Computed values

trigonal MgTlSbCl₆ (P312)
functional: rVV10+SOC
remark: doubtful: it relaxed to a cell whose proportions differ from the given one's by over 8%; without LO-TO splitting
top optical phonon: 267 cm-1

Hg2ZnSeTe2 (I-4m2)
functional: PBEsol+D3
remark: without LO-TO splitting
top optical phonon: 186 cm-1

orthorhombic Ag₁₀PtAu (Fmmm), +3% biaxial (100) strain at constant perpendicular cell length
functional: MACE-MPA-0 (machine-learned potential)
remark: without LO-TO splitting
top optical phonon: 135 cm-1

BaZrCu (P4/nmm)
functional: hybrid DFT (HSE06)
remark: without LO-TO splitting
top optical phonon: 161 cm-1

D03 Fe₃Ge, +2% equibiaxial strain in (110)
functional: MACE-MPA-0 (machine-learned potential)
remark: without LO-TO splitting
top optical phonon: 246 cm-1

B19 WIr (Pmma)
functional: optB88-vdW
remark: without LO-TO splitting
top optical phonon: 180 cm-1

SrLa2S2F4 (I4/mmm), +0.5% biaxial strain in the (001) plane
functional: DFT-PBEsol
remark: without LO-TO splitting
top optical phonon: 375 cm-1

cubic VFe₃ (Pm3̄m)
functional: CHGNet 0.3.0 (machine-learned potential)
remark: without LO-TO splitting
top optical phonon: 258 cm-1

monoclinic TaMo₅ (P2/m), +1% strain applied along the [100] axis
functional: DFT (r2SCAN)
remark: without LO-TO splitting
top optical phonon: 275 cm-1

tetragonal AgTi₄ (I4/mmm)
functional: EAM (force field)
remark: without LO-TO splitting
top optical phonon: 270 cm-1

monoclinic CsCuAlF₆ (C2)
functional: DFT-PBEsol
remark: without LO-TO splitting
top optical phonon: 614 cm-1

NaCa2CsCl6 (R3), on the lattice of NaSr2CsCl6
functional: DFT (r2SCAN)
remark: without LO-TO splitting
top optical phonon: 230 cm-1

cubic MnFe₂Al (Fm3̄m), constrained to the MnFe₂Ga lattice
functional: PET-OMat-S (machine-learned potential)
remark: without LO-TO splitting
top optical phonon: 366 cm-1

cubic Rh₄Sn₃Pb₅ (P4̄3m), under uniaxial strain of +2.4% in the [110] direction, other dimensions fixed
functional: DFT (r2SCAN)
remark: without LO-TO splitting
top optical phonon: 146 cm-1

monoclinic GaAl₂N₂P (Cm), +2.4% equibiaxial strain in (100)
functional: DFT-PBEsol
remark: without LO-TO splitting
top optical phonon: 654 cm-1

rhombohedral YAgOSe (R3̄m)
functional: hybrid DFT (HSE06)
remark: without LO-TO splitting
top optical phonon: 498 cm-1

orthorhombic Mg₂Cd₃S₄Se (Imm2)
functional: DFT-PBEsol
remark: without LO-TO splitting
top optical phonon: 364 cm-1

tetragonal YBiO₂I₂ (P4mm), +2% equibiaxial strain in (001)
functional: rVV10
remark: without LO-TO splitting
top optical phonon: 427 cm-1

orthorhombic ordered Ta₀.₅Nb₁.₅Au (Amm2), constrained to the TaMo₃Au₂ lattice
functional: PET-OMAD-S (machine-learned potential)
remark: without LO-TO splitting
top optical phonon: 240 cm-1

trigonal Ni₂AlSi₂ (P3̄m1)
functional: DFT (r2SCAN)
remark: without LO-TO splitting
top optical phonon: 415 cm-1

In3Al2P3As2 (R3m), at 6 GPa
functional: PET-MAD-S 1.6 (machine-learned potential)
remark: without LO-TO splitting
top optical phonon: 471 cm-1

ε-TaN (P6̄2m)
functional: SG4
remark: without LO-TO splitting
top optical phonon: 707 cm-1

CaCl2 (R-3m)
functional: r2SCAN+D3(BJ)
remark: without LO-TO splitting
top optical phonon: 236 cm-1

monoclinic Na₂TeBr₃Cl₃ (Cm)
functional: DFT (r2SCAN)
remark: without LO-TO splitting
top optical phonon: 266 cm-1

rhombohedral Sc₂In₂S (R3̄m)
functional: hybrid DFT (HSE06)
remark: without LO-TO splitting
top optical phonon: 365 cm-1

tetragonal CaCdF₄ (I4₁/amd), constrained to the CaZnF₄ lattice
functional: DFT-PBEsol
remark: without LO-TO splitting
top optical phonon: 409 cm-1

tetragonal NaH₂N (P4̄2₁m), -1.5% equibiaxial strain in (001)
functional: DFT (LDA)
remark: without LO-TO splitting
top optical phonon: 3213 cm-1
expt.: unstrained NaH2N (Fddd): highest zone-centre phonon 3261 cm⁻¹ (powder, 295 K, Raman spectroscopy)

rhombohedral Ba₂CdCu (R3m), constrained to the Ba₂AgCu lattice
functional: MACE-MPA-0 (machine-learned potential)
remark: without LO-TO splitting
top optical phonon: 126 cm-1

trigonal Sr₂CaO₃ (P3̄m1), +1% biaxial (0001) strain at constant perpendicular cell length
functional: rigid-ion Morse (force field)
remark: without LO-TO splitting
top optical phonon: 492 cm-1

tetragonal Sr₂FeO₂F₂ (I4/mmm), under uniaxial strain of -3.6% in the [110] direction, other dimensions fixed
functional: hybrid DFT (HSE06)
remark: without LO-TO splitting
top optical phonon: 557 cm-1

rhombohedral NaSbS₂ (R3m)
functional: PET-OMAD-S (machine-learned potential)
remark: without LO-TO splitting
top optical phonon: 258 cm-1

cubic MoCo₂ (Fd3̄m)
functional: SevenNet-0 (machine-learned potential)
remark: without LO-TO splitting
top optical phonon: 397 cm-1